Simulation summary

Task: estimate the HLE17 result for fcc Ar (Fm-3m) (remark: doubtful: the result may owe much to the strain of another method's geometry).
Answer: hole mass (harmonic mean over directions) 5.134 m_e

Q: What does HSE06 give for Pb2SiS4 (P21/m)?
A: The density is 5.367 g/cm³, the mean distance to the nearest neighbour is 2.318 Å, the lattice constant a is 6.683 Å, the lattice constant b is 6.554 Å, the lattice constant c is 8.483 Å and the β of the conventional cell is 108.1 °.
Experimentally, Pb2SiS4 (monoclinic, P21/c) has a density of 5.44 g/cm³ (directly measured density).

Task: estimate the r2SCAN result for AuZn5 (P4/mmm, #123).
Answer: density of states within about 0.2 eV of the Fermi level 0.272 states/eV per atom and energy relative to the Cmmm structure 48.35 meV/atom

Q: What does SevenNet-0 (machine-learned potential) give for TbRu4Au (F-43m, #216)?
A: The lowest optical phonon at the zone centre (negative if imaginary) is -29.15 cm⁻¹.

Task: estimate the MACE-MPA-0 (machine-learned potential) result for LaZr2Si (Cmcm, #63) (remark: doubtful: the cell is unstable against strain in DFT).
Answer: shear modulus (Hill average) 24.66 GPa, Young's modulus (Hill average) 66.27 GPa, Poisson's ratio (Hill average) 0.344, longitudinal speed of sound in a polycrystal 4.146 km/s, transverse speed of sound in a polycrystal 2.023 km/s and elastic Debye temperature 234.3 K

Task: estimate the HISS+SOC result for Cd3PbS2Te2 (R3m, #160) (constrained to the Cd3HgS2Te2 lattice).
Answer: theoretical band gap 1.31 eV

Q: What does MS0 give for Ga5B2P4Sb3 (R3m, #160) (remark: doubtful: the gap is so narrow that the bands may be crossed or inverted)?
A: The theoretical smallest direct gap is 0.046 eV.

Q: What does rev-vdW-DF2 give for Sc3RhGaAl2SnGe (Ima2, #46) (remark: doubtful: it includes the strain energy of another functional's geometry)?
A: The energy of formation is -0.72 eV/atom.

Q: What does PBEsol give for LiNbRhIn (F-43m, #216) (constrained to the LiNbRhAl lattice)?
A: The Poisson's ratio (Hill average) is 0.317, the longitudinal speed of sound in a polycrystal is 6.093 km/s, the transverse speed of sound in a polycrystal is 3.152 km/s and the elastic Debye temperature is 434.5 K.

Task: estimate the r2SCAN+D3(BJ)-ATM result for AgTeS2 (Pmn2_1, #31) (at p = 1 GPa).
Answer: volume 23.5 Å³/atom

Q: What does r2SCAN give for KZnCoH6 (P312, #149)?
A: The lowest optical phonon at the zone centre (negative if imaginary) is 88.82 cm⁻¹.

Task: estimate the HSE06 result for Bi2GeN2O2 (P-3m1, #164).
Answer: theoretical band gap 1.82 eV

Q: What does rigid-ion Morse (force field) give for MnAl2TiO6 (R3) (-0.5% biaxial strain in the (0001) plane) (remark: not the ground state)?
A: The volume is 9.6 Å³/atom.

Q: What does PBEsol give for HgMg3STe3 (R3m, #160)?
A: The mean electron mass is 0.08 m_e.

Task: estimate the PBEsol result for GeSn11 (P31m, #157).
Answer: energy of formation 0.02 eV/atom

Task: estimate the r2SCAN+D3(BJ) result for C4H5N3O2 (P1, #1) (at p = 2 GPa) (remark: doubtful: it relaxed to a cell whose proportions differ from the given one's by over 8%).
Answer: volume 8.4 Å³/atom
Measurements on C4H5N3O2 (P1) at ambient pressure find a volume of 9.69 Å³/atom (105 K, diffraction).

Task: estimate the vdW-DF2 result for Nb5CrMn4 (P4/mmm, #123).
Answer: net moment 0.00 μB/atom

Q: What does PBEsol give for Ti5Ni4Al (P4/mmm, #123)?
A: The bulk modulus is 154 GPa.

Q: What does evGW0@PBEsol give for calcium hydride fluoride (Pmmn, #59)?
A: The onset of strong absorption (10 per μm) is 6.920 eV, the reflectance at 589 nm is 5.045 %, the refractive index at 589 nm is 1.579, the extinction coefficient at 589 nm is 0.000, the refractive index at 193 nm is 1.904 and the extinction coefficient at 193 nm is 0.022.

Q: What does PBEsol give for La2Ni3MnSi4 (P-4m2)?
A: The lowest optical phonon at the zone centre (negative if imaginary) is 102.5 cm⁻¹.

Q: What does HSE06 give for calcium orthovanadate (C2/m, #12)?
A: The theoretical band gap is 5.07 eV.
As measured, Ca3V2O8 (R3c) has an optical gap of 3.5 eV (fundamental absorption boundary, optical absorption).

Q: What does LDA give for GaSiGe2C3N (Pm, #6)?
A: The hole mass (harmonic mean over directions) is 0.587 m_e.

Q: What does r2SCAN+D3(BJ) give for scheelite lutetium niobate (I4_1/a, #88)?
A: The volume is 11.8 Å³/atom.

Task: estimate the PBEsol result for NdNi4Sn (Cmmm).
Answer: density of states within about 0.2 eV of the Fermi level 1.858 states/eV per atom, spin polarisation near the Fermi level 61.98 % and largest spin moment on one atom 2.969 μB

Task: estimate the PET-MAD-S 1.6 (machine-learned potential) result for Ga2AlB2P5 (R3m).
Answer: bulk modulus 106 GPa

Task: estimate the HSE06 result for HfTa2VO8 (C222, #21).
Answer: largest spin moment on one atom 2.571 μB

Q: What does HSE06 give for SnPtS4 (Imma, #74)?
A: The theoretical band gap is 1.67 eV.

Task: estimate the MS2 result for rock-salt germanium carbide.
Answer: density of states within about 0.2 eV of the Fermi level 0.405 states/eV per atom and mean Fermi velocity 7.150 10⁵ m/s

Q: What does MACE-MPA-0 (machine-learned potential) give for CaRuIn (Pnma, #62)?
A: The shear modulus (Hill average) is 25.92 GPa, the Young's modulus (Hill average) is 68.89 GPa, the Poisson's ratio (Hill average) is 0.329, the longitudinal speed of sound in a polycrystal is 4.019 km/s, the transverse speed of sound in a polycrystal is 2.029 km/s and the elastic Debye temperature is 239.9 K.

Task: estimate the r2SCAN+SOC result for In2AgAu3Sn3 (P3m1, #156) (+6.75% shear, axes [11-20] and [0001]) (remark: doubtful).
Answer: density of states within about 0.2 eV of the Fermi level 0.308 states/eV per atom

Task: estimate the PBEsol result for SrPbSn2O6 (I-42m, #121) (+3% isotropic strain within the (100) plane).
Answer: onset of strong absorption (10 per μm) 3.016 eV, reflectance at 589 nm 21.06 %, refractive index at 589 nm 2.694, extinction coefficient at 589 nm 0.063, refractive index at 193 nm 1.988 and extinction coefficient at 193 nm 1.236

Task: estimate the PBEsol result for Pb4SSe2Te (P4/mmm, #123).
Answer: elastic constant C44 15.43 GPa, Poisson's ratio (Hill average) 0.270, longitudinal speed of sound in a polycrystal 3.301 km/s, transverse speed of sound in a polycrystal 1.853 km/s and elastic Debye temperature 199.7 K